Simulation summary

formula & space group & case & measured & method & volume [Å³/atom] \\
\hline
W$_{2}$V$_{2}$S$_{3}$Se$_{5}$ & P3m1 & - & - & PBE+D3(BJ) & 19 \\
Ge$_{5}$Se$_{4}$Te & C2/m & at a pressure of 0.5 GPa & - & PET-OMat-S (machine-learned potential) & 23 \\
wurtzite SiC & - & - & volume 10.34 Å³/atom (diffraction) & Tersoff (force field) & 10 \\
TiMo & Cmme & - & - & DFT (PBE) & 16 \\
SiCO$_{4}$ & P4/nbm & - & - & SevenNet-l3i5 (machine-learned potential) & 7 \\
CaSrZr$_{2}$O$_{6}$ & P4/mmm & - & - & rigid-ion Morse (force field) & 14 \\
BN & F-43m & -1% biaxial strain in the (001) plane & unstrained BN (F-43m): volume 5.91 Å³/atom (diffraction) & GFN1-xTB (tight binding) & 6 \\
InGa$_{2}$N$_{3}$ & P6$_{3}$mc & - & - & GFN1-xTB (tight binding) & 14 \\
cubic perovskite KSnI$_{3}$ & - & at a pressure of 6 GPa & - & DFT (PBEsol) & 37 \\
Ca2ZrVO6 & P-1 & - & - & PBE+U & 12 \\
Cs$_{2}$SiF$_{6}$ & Fm$\bar{3}$m & -2% [111] uniaxial strain & unstrained Cs2SiF6 (Fm-3m): volume 19.52 Å³/atom (diffraction) & r2SCAN+D3(BJ) & 19 \\
rock-salt LaAs & Fm$\bar{3}$m & - & volume 29.09 Å³/atom (diffraction) & PET-OMat-S (machine-learned potential) & 30 \\
YErV$_{2}$O$_{8}$ & I$\bar{4}$ & biaxially strained by -1.5% in the (001) plane & - & DFT (PBEsol) & 11 \\
wurtzite GaN & P6$_{3}$mc & at a pressure of 4 GPa & GaN (P63mc) at ambient pressure: volume 11.52 Å³/atom (diffraction) & Stillinger-Weber (force field) & 11 \\
chalcopyrite ZnGeAs$_{2}$ & - & +1% [001] uniaxial strain & unstrained ZnGeAs2 (I-42d): volume 22.40 Å³/atom (diffraction) & DFT (PBE) & 24 \\
NiTe$_{2}$ & Pa$\bar{3}$ & - & NiTe2 (P-3m1): volume 22.94 Å³/atom (diffraction) & PBE+D3(BJ) & 21 \\
GaB$_{5}$N$_{4}$P$_{2}$ & Amm2 & - & - & DFT-LDA & 12 \\
CuBiOTe & P4/nmm & biaxially strained by +0.5% in the (001) plane & - & MACE-MPA-0 (machine-learned potential) & 20 \\
In$_{6}$PAs$_{3}$Sb$_{2}$ & P3m1 & biaxially strained by -3.6% in the (0001) plane & - & PET-MAD-S 1.6 (machine-learned potential) & 29 \\
tetragonal Mn$_{2}$Sb & - & +3% [001] uniaxial strain & unstrained Mn2Sb (P4/nmm): volume 18.17 Å³/atom (diffraction) & DFT (PBE) & 17 \\
TiMoCo$_{4}$ & F$\bar{4}$3m & - & - & DFT (PBEsol) & 12 \\
K$_{3}$SbBi$_{2}$O$_{9}$ & P4/mmm & - & - & DFT (PBEsol) & 14 \\
CuFeI$_{4}$ & Cm & biaxially strained by -3% in the (001) plane & - & rev-vdW-DF2 & 29 \\
Pb$_{3}$SSe$_{2}$ & P$\bar{3}$m1 & - & - & DFT (PBEsol) & 27 \\